First-principles data

trigonal TiCo₆Ge₃Si₃ (#156); r2SCAN; electronic density of states near the Fermi level (within about 0.4 eV) 0.666 states/eV per atom; near-E_F spin polarization -16.32 %; maximum spin magnetic moment on a single atom 1.001 μ_B
trigonal La₂MgIn₉ (#164), -1.5% biaxial strain in the (0001) plane; r2SCAN; cell parameter a 6.538 Å; lattice parameter c 8.363 Å; volumetric mass density 7.163 g/cm3; mean NN distance 3.240 Å; shortest La–X distance (X in the first shell) 3.275 Å; first-shell La bond distance (max.) 3.429 Å
CO2 (P6422); GW (G0W0 from PBE); calculated lowest direct band-gap energy E_dir 9.498 eV
RhNiAs (P4/nmm); PET-OMat-S (machine-learned potential); formation enthalpy -0.38 eV atom⁻¹
orthorhombic Hf₃Fe₂Si₃ (#63); PBE; formation enthalpy -0.77 eV atom⁻¹
scheelite-type CaMoO4 (I41/a), -1% biaxial strain in the (001) plane; r2SCAN; calculated band gap E_g 3.81 eV; vs observed: unstrained CaMoO4 (I41/a): band gap = 3.87 eV (powder, optical band gap)
wurtzite GaSb (#186), at 0.5 GPa; MACE-MPA-0 (machine-learned potential); cell volume per atom 29.4 Å³ per atom
monoclinic LiCu₄BiO₄ (#5); PBEsol; hole effective mass (harmonic mean over directions) 1.493 m_0; arithmetic mean of the Voigt and Reuss shear moduli 19.75 GPa; VRH Young's modulus 53.74 GPa